Simulation summary

## Ag3Cu3P2S8 in P1, triclinic, temperature: 300
HSE results
lattice thermal conductivity along c at 300 K by the Boltzmann equation in HSE06: 0.74 W/(m K)

## AgCuHgSiS4 in I-4, temperature: 300
HSE results
lattice thermal conductivity along c at 300 K by the Boltzmann equation in HSE06: 0.82 W/(m K)

## Sc2SO6 in P212121, temperature: 300
HSE results
lattice thermal conductivity along c at 300 K by the Boltzmann equation in HSE06: 4.81 W/(m K)

## calcium metavanadate in C2/m, monoclinic, temperature: 300
HSE results
lattice thermal conductivity along c at 300 K by the Boltzmann equation in HSE06: 3.00 W/(m K)

## tetragonal zirconium oxysulfide, temperature: 300
HSE results
lattice thermal conductivity along c at 300 K by the Boltzmann equation in HSE06: 11.30 W/(m K)

## ecandrewsite (zinc metatitanate), temperature: 300
HSE results
lattice thermal conductivity along c at 300 K by the Boltzmann equation in HSE06: 4.62 W/(m K)

## SrCaLaBiO6 in Pc, temperature: 300
HSE results
lattice thermal conductivity along c at 300 K by the Boltzmann equation in HSE06: 2.21 W/(m K)

## pyrochlore lutetium stannate, temperature: 300
HSE results
lattice thermal conductivity along c at 300 K by the Boltzmann equation in HSE06: 2.32 W/(m K)

## CuHg2InS4 in I-4, temperature: 300
HSE results
lattice thermal conductivity along c at 300 K by the Boltzmann equation in HSE06: 1.64 W/(m K)

## MgZnO2 in P3m1, temperature: 300
HSE results
lattice thermal conductivity along c at 300 K by the Boltzmann equation in HSE06: 38.19 W/(m K)

## stannite Cu2ZnSiTe4 in I-42m, tetragonal, temperature: 300
HSE results
lattice thermal conductivity along c at 300 K by the Boltzmann equation in HSE06: 6.09 W/(m K)

## Sr3Ta6Si4O26 in P-62m, hexagonal, temperature: 300
HSE results
lattice thermal conductivity along c at 300 K by the Boltzmann equation in HSE06: 2.07 W/(m K)

## La2Sn2O7 in Fd-3m, temperature: 300
HSE results
lattice thermal conductivity along c at 300 K by the Boltzmann equation in HSE06: 6.53 W/(m K)

## tin(IV) selenite in P21/c, monoclinic, temperature: 300, grain: 50
HSE results
lattice thermal conductivity along c at 300 K by the Boltzmann equation in HSE06: 4.50 W/(m K)
share of the lattice thermal conductivity in HSE06 at 300 K that is left in grains of 50 nm: 60.2 %

## chalcopyrite copper gallium telluride, temperature: 300
HSE06+D3 results
lattice thermal conductivity along c at 300 K by the Boltzmann equation in HSE06: 14.57 W/(m K)
experiment: thermal conductivity 8 W/(m K) (polycrystal, 295 K, laser flash with Dulong-Petit heat capacity)

## Ca2RuH6 in Fm-3m, cubic, temperature: 300
HSE results
lattice thermal conductivity along c at 300 K by the Boltzmann equation in HSE06: 17.03 W/(m K)

## ZnBeTe2 in I-42d, temperature: 300
HSE results
lattice thermal conductivity along c at 300 K by the Boltzmann equation in HSE06: 15.46 W/(m K)

## gallium niobate in C2/m, monoclinic, temperature: 300
HSE results
lattice thermal conductivity along c at 300 K by the Boltzmann equation in HSE06: 8.39 W/(m K)

## antimony(III) telluride in R-3m, rhombohedral, temperature: 300
HSE06+D3 results
lattice thermal conductivity along c at 300 K by the Boltzmann equation in HSE06: 1.34 W/(m K)
experiment: thermal conductivity 1.6 W/(m K) (single crystal, 2.1e+20 carriers per cm³, along c, 300 K, p-type)

## Ca6HfO8 in Fm-3m, cubic, temperature: 300
HSE results
lattice thermal conductivity along c at 300 K by the Boltzmann equation in HSE06: 6.86 W/(m K)

## β-indium monoselenide in P63/mmc, hexagonal, temperature: 300
HSE06+D3 results
lattice thermal conductivity along c at 300 K by the Boltzmann equation in HSE06: 2.10 W/(m K)
experiment: InSe (γ, R3m): thermal conductivity 0.76 W/(m K) (along c)

## Sc6TeO12 in R-3, rhombohedral, temperature: 300
HSE results
lattice thermal conductivity along c at 300 K by the Boltzmann equation in HSE06: 9.52 W/(m K)

## Mg2ZrO4 in C2/m, monoclinic, temperature: 300
HSE results
lattice thermal conductivity along c at 300 K by the Boltzmann equation in HSE06: 12.53 W/(m K)

## Ga4GeSb2Te in I-42m, temperature: 300, grain: 1
HSE results
lattice thermal conductivity along c at 300 K by the Boltzmann equation in HSE06: 12.00 W/(m K)

## Zn2GeSiP4 in I-4, tetragonal, temperature: 300
HSE results
lattice thermal conductivity along c at 300 K by the Boltzmann equation in HSE06: 29.63 W/(m K)

## Ag2ZnSnTe4 in I-4, temperature: 300
HSE results
lattice thermal conductivity along c at 300 K by the Boltzmann equation in HSE06: 1.83 W/(m K)